Computed values

compound & symmetry & system & theory & atomic volume [Å3/atom] & expt. \\
\hline
YPtPO & P4/nmm & - & AM05 & 15.7 & - \\
YHfFe$_{2}$CGe$_{2}$ & Cm & under 7.5 GPa & PET-OMat-S (machine-learned potential) & 14.4 & - \\
Cd3Be2Se5 & Imm2 & - & r2SCAN & 23.6 & - \\
MnFe & P6mm & - & MACE-MPA-0 (machine-learned potential) & 11.1 & - \\
TiPt2Se6 & C2/m & - & r²SCAN+rVV10 & 22.1 & - \\
TiNiSi4 & F222 & - & HSE06 & 13.1 & - \\
Nb & - & +1.6% (110) biaxial strain & PBEsol & 17.6 & unstrained Nb (Im-3m): volume 18.56 Å³/atom (diffraction) \\
Ti3VC2P2 & P-3m1 & - & r2SCAN & 12.2 & - \\
C8H18As2O4 & C2/m & at 4 GPa & HSE06+D3 & 8.6 & - \\
Li$_{8}$AgAuBr$_{6}$ & Immm & - & PET-OMAD-S (machine-learned potential) & 19.7 & - \\
Ti$_{4}$Mn$_{3}$Pd & P4/mmm & +1.6% [110] uniaxial strain & PBEsol & 13.4 & - \\
Xe & Im$\bar{3}$m & - & PET-OMAD-S+D3(BJ) (machine-learned potential) & 57.3 & - \\
Mn$_{4}$PdNi & Amm2 & - & PBEsol & 11.0 & - \\
CdZnSnO$_{4}$ & Pmma & -3% [001] uniaxial strain & PBEsol & 12.8 & - \\
YGaN$_{2}$ & P$\bar{3}$m1 & - & PBEsol & 11.9 & - \\
In3Cu2Co2Sb3 & P3m1 & - & optPBE-vdW & 20.5 & - \\
CuSi & P6$_{3}$/mmc & - & SevenNet-0 (machine-learned potential) & 17.1 & - \\
SnTe$_{2}$ & P6$_{3}$mc & - & r²SCAN+D3(BJ) & 31.7 & - \\
Na$_{2}$Te$_{5}$ & C2/m & - & HSE06 & 34.0 & - \\
Cu3VSe2Te2 & I-4m2 & - & r2SCAN & 23.7 & - \\
TaTiSi$_{4}$ & P2/c & -1.5% (100) biaxial strain & PET-OMat-S (machine-learned potential) & 14.1 & - \\
Ru$_{2}$Rh$_{4}$CoCu & C222 & - & MACE-MPA-0 (machine-learned potential) & 13.5 & - \\
Ag$_{2}$SiSSe$_{2}$ & Cmc2$_{1}$ & - & PET-OMAD-S (machine-learned potential) & 22.5 & - \\
In2ZrCl6 & R-3 & - & r²SCAN+rVV10 & 27.2 & - \\